DFT results

According to DD-r2SCANH with spin-orbit coupling, NaCuS (P6_3/mmc) has a theoretical band gap of 1.80 eV. At the r²SCAN level, barium titanate (Cmcm) shows a magnetic moment of 0.00 μB per atom. At the r²SCAN level, Nb2Ag2Hg7Pb5S4 (Pm) shows a formation energy of -0.35 eV per atom. According to r²SCAN, the (11-26) surface of CoAl3 (P63/mmc) (no spin) has a surface energy of 1.61 J/m². According to r2SCAN+rVV10, against HSE06's band edges, P on S's site in In4Se3S (P63mc) has a defect's deepest level, from the nearer band edge of 0.17 eV and a dopant acceptor level above the valence-band top of 0.17 eV. According to DFT-LDA, BaZn3Ga2 (Cmcm) has a density of 6.85 g/cm³, an energy above competing phases of 83 meV/atom and a states at Fermi level of 0.26 per eV per atom. According to r²SCAN, CoNi6Pb (P4/nmm) has a density of 9.74 g/cm³, an energy above competing phases of 63 meV/atom, a cohesive energy of 4.38 eV/atom and a states at Fermi level of 1.07 per eV per atom. Experimentally, Ba2SiSe4 (monoclinic, P21/m) has a density of 4.9 g/cm³ (calculated from X-ray cell). At the r2SCAN+rVV10 level, Ba2SiSe4 (Pnma) shows a density of 4.97 g/cm³, an energy above competing phases of 22 meV/atom and a cohesive energy of 4.56 eV/atom. According to r²SCAN, a (0001)-oriented Ti3Hg2B4 surface (P-3m1) has a surface energy of 0.92 J/m². At the GGA-PBEsol level, the (10-11) surface of Mo2ZnN (P63/mmc) shows a work function of 4.63 eV. According to r2SCAN+rVV10, a (10-11)-oriented PtRuP8F24 surface (R3m) has a surface energy of 0.13 J/m². According to HSE, PbTiSnO6 (Pca21) has a theoretical least direct gap of 2.68 eV. According to r²SCAN, a (130)-oriented FeCo2B3 surface (Pnma) has a surface energy of 2.63 J/m². Experiment gives GaS (P63/mmc) a smallest direct gap of 2.92 eV (modulated reflectance at room temperature) and a band gap of 2.5 eV. At the HSE level, β-GaS (P63/mmc) shows a theoretical least direct gap of 2.86 eV and a theoretical band gap with spin-orbit coupling of 2.55 eV. Experiment gives CaAl2SiO6 (pyroxene, C2/c) a density of 3.36 g/cm³. At the r²SCAN level, CaAl2SiO6 (C2) shows a density of 3.44 g/cm³, an energy above competing phases of 21 meV/atom and a cohesive energy of 6.39 eV/atom. According to r²SCAN, Y6AgAu2Al3O15 (P-62m) has a magnetic moment of 0.00 μB per atom. According to r2SCAN+rVV10, Ni12Au2HgSn5 (Fmm2) has a formation energy of -0.10 eV per atom. At the r2SCAN+rVV10 level, LaRu2Si (Pnma) shows a magnetic moment of 0.00 μB per atom. At the r2SCANh level, Sr5CaCu12Si6Se24 (C2) shows a theoretical band gap of 1.82 eV. At the HSE level, Be2GeSiAs4 (P21) shows a theoretical band gap of 1.23 eV. At the r2SCAN+rVV10 level, Sr2Sn (P-62m) shows a formation energy of -0.73 eV per atom. According to r²SCAN, the (21-30) surface of Zn2ScGaO5 (P63/mmc) has a surface energy of 1.25 J/m². According to r²SCAN, Na2La2Ti3O10 (I4/mmm) has a density of 4.94 g/cm³, an energy above competing phases of 6 meV/atom and a cohesive energy of 6.38 eV/atom. At the r2SCAN+rVV10 level, K2Pt2In (Immm) shows a bulk modulus of 52 GPa. At the a learned potential, on slabs that it relaxed and DFT didn't level, Li2CoNiAl4 (P4/mmm) (face: (0 0 1)) shows a mean surface energy of the equilibrium shape, from slabs that a learned potential relaxed and DFT didn't of 1.35 J/m², a share of the equilibrium shape on its main form of face, from slabs that a learned potential relaxed and DFT didn't of 37 %, a flatness of the equilibrium shape, from slabs that a learned potential relaxed and DFT didn't of 1.19, an elongation of the equilibrium shape, from slabs that a learned potential relaxed and DFT didn't of 1, a sphericity of the equilibrium shape, from slabs that a learned potential relaxed and DFT didn't of 0.92 and a share of the equilibrium shape on {001}, from slabs that a learned potential relaxed and DFT didn't of 17 %. At the a search for hops corrected in HSE06 (with a learned potential, which alone relaxed some or all structures) level, pyrochlore Lu2Pt2O7 (ion: Cu, by: interstitial, directions: 1) (remark: here with no correction for the supercell's size) shows a migration barrier for interstitial Cu along the easiest path, by HSE06 of 2.25 eV. At the r²SCAN level, double perovskite Sr2AlSbO6 shows a theoretical least direct gap of 3.14 eV. At the r²SCAN level, Ni3Sn2Sb (P6/mmm) shows a volume of 17.1 Å³ per atom. At the revTPSS level, MoTc2Si (Fm-3m) shows a magnetic moment of 0.00 μB per atom. According to r²SCAN, a (11-2)-oriented Y5Ag2 surface (C2/c) (remark: perhaps lowered by a distortion) has a surface energy of 1.06 J/m². Measurements on BaO (rocksalt, Fm-3m) find a band gap of 4.0 eV. At the HSE level, barium oxide (P6_3/mmc) shows a theoretical band gap of 3.48 eV. According to r²SCAN, a (31-2)-oriented ordered Mg0.2Cd0.8O surface (C2/m) has a surface energy of 0.77 J/m².